Calculated properties

MACE-MPA-0 (machine-learned potential) gives Sn2Cd3Se4Te (Imm2) (remark: without LO-TO splitting) a highest-frequency Γ mode without LO–TO splitting of 167 1/cm.

PET-MAD-S 1.6 (machine-learned potential) predicts that Ag5Pt3 (#123) (remark: without LO-TO splitting) has a highest-frequency Γ mode without LO–TO splitting of 170 1/cm.

rVV10 gives C6H23N3NiO7Te (#2) (remark: without LO-TO splitting) a highest-frequency Γ mode without LO–TO splitting of 3338 1/cm.

DFT (PBEsol) predicts that W5Ti4 (#139) (remark: without LO-TO splitting) has a highest-frequency Γ mode without LO–TO splitting of 264 1/cm.

EAM (force field) gives PtPdCo (#44) (remark: without LO-TO splitting) a highest-frequency Γ mode without LO–TO splitting of 225 1/cm.

DFT (PBEsol) gives BeMg5SSe5 (#146) (remark: without LO-TO splitting) a highest-frequency Γ mode without LO–TO splitting of 454 1/cm.

HSE12 predicts that Zn3AuY2 (#99) (remark: without LO-TO splitting) has a highest-frequency Γ mode without LO–TO splitting of 167 1/cm.

rVV10 predicts that C20H20F6O4PS12 (P-1) (at 1.5 GPa) (remark: without LO-TO splitting) has a highest-frequency Γ mode without LO–TO splitting of 3100 1/cm.

EAM (force field) predicts that Al3Mo (#194) (remark: without LO-TO splitting) has a highest-frequency Γ mode without LO–TO splitting of 290 1/cm.

DFT (PBEsol) gives ZnHg5S4Te2 (#156) (remark: without LO-TO splitting) a highest-frequency Γ mode without LO–TO splitting of 300 1/cm.

DFT (PBEsol) gives a free-standing 2D crystal of SnCdSeTe (isotropic in-plane strain of -1%) (remark: doubtful: the smearing may have much effect on the result; without LO-TO splitting) a highest-frequency Γ mode without LO–TO splitting of 173 1/cm.

PET-MAD-S 1.6+D3(BJ) (machine-learned potential) gives CO2 (carbon dioxide) (#136) (at 2 GPa) (remark: without LO-TO splitting) a highest-frequency Γ mode without LO–TO splitting of 2293 1/cm. Measurements on CO2 (alpha-CO2 (cubic), Pa-3) find a highest zone-centre phonon of 2344 cm⁻¹ (film, 65 K, infrared transmission spectroscopy).

MACE-MPA-0 (machine-learned potential) gives TaCoPt2Al4 (P4/mmm) (remark: without LO-TO splitting) a highest-frequency Γ mode without LO–TO splitting of 311 1/cm.

AM05 gives HgLiNaTe2 (#119) (remark: without LO-TO splitting) a highest-frequency Γ mode without LO–TO splitting of 291 1/cm.

rVV10 gives C18H14O2S2 (#2) (at 1 GPa) (remark: without LO-TO splitting) a highest-frequency Γ mode without LO–TO splitting of 3135 1/cm.

r2SCAN meta-GGA gives a sheet of SnMgSSe (remark: without LO-TO splitting) a highest-frequency Γ mode without LO–TO splitting of 448 1/cm.

DFT (PBEsol) predicts that RuMo5Ge2 (#115) (remark: without LO-TO splitting) has a highest-frequency Γ mode without LO–TO splitting of 285 1/cm.

PET-MAD-S 1.6 (machine-learned potential) predicts that lonsdaleite (C) (P63/mmc) (remark: without LO-TO splitting) has a highest-frequency Γ mode without LO–TO splitting of 1268 1/cm. In experiments on C (diamond, Fd-3m), the highest zone-centre phonon is 1332 cm⁻¹ (single crystal, Raman).

PET-OMat-S (machine-learned potential) gives AlAuNd (#189) (remark: without LO-TO splitting) a highest-frequency Γ mode without LO–TO splitting of 238 1/cm.

PET-OMat-S (machine-learned potential) gives CaSrTeO5 (#1) (remark: without LO-TO splitting) a highest-frequency Γ mode without LO–TO splitting of 701 1/cm.

MACE-MPA-0 (machine-learned potential) predicts that Ca3GeSe4 (P4/mmm) (remark: without LO-TO splitting) has a highest-frequency Γ mode without LO–TO splitting of 196 1/cm.

PET-OMat-S+D3(BJ) (machine-learned potential) gives In3Sc4N7 (#139) (ordering with I4/mmm symmetry, 57% of pairs unlike) (remark: without LO-TO splitting) a highest-frequency Γ mode without LO–TO splitting of 625 1/cm.

HSE06 hybrid DFT gives IrTl4S4 (#12) (remark: without LO-TO splitting) a highest-frequency Γ mode without LO–TO splitting of 339 1/cm.

PET-OMat-S (machine-learned potential) predicts that PbBi2O6 (P-31m) (remark: without LO-TO splitting) has a highest-frequency Γ mode without LO–TO splitting of 526 1/cm.

r2SCAN+D3(BJ) predicts that bromoform (CHBr3) (#173) (at 4.5 GPa) (remark: without LO-TO splitting) has a highest-frequency Γ mode without LO–TO splitting of 3181 1/cm.

PET-MAD-S 1.6 (machine-learned potential) predicts that Ga4AsBi3 (#215) (remark: without LO-TO splitting) has a highest-frequency Γ mode without LO–TO splitting of 214 1/cm.

HSE06+D3(BJ) gives Bi2Sr3O4Te2 (#166) (remark: without LO-TO splitting) a highest-frequency Γ mode without LO–TO splitting of 427 1/cm.

DFT (PBEsol) predicts that Zn2Hg2BeSe5 (#160) (remark: without LO-TO splitting) has a highest-frequency Γ mode without LO–TO splitting of 521 1/cm.

EAM (force field) gives Ni2FeTa (#139) (remark: without LO-TO splitting) a highest-frequency Γ mode without LO–TO splitting of 287 1/cm.

PET-OMat-S+D3(BJ) (machine-learned potential) predicts that C16H22O8 (#2) (at 3 GPa) (remark: without LO-TO splitting) has a highest-frequency Γ mode without LO–TO splitting of 3109 1/cm.

MACE-MPA-0 (machine-learned potential) gives NiTa2O6 (Cmmm) (remark: not the ground state; without LO-TO splitting) a highest-frequency Γ mode without LO–TO splitting of 866 1/cm.

rVV10 gives C5H11NO2 (P21/c) (remark: without LO-TO splitting) a highest-frequency Γ mode without LO–TO splitting of 3439 1/cm.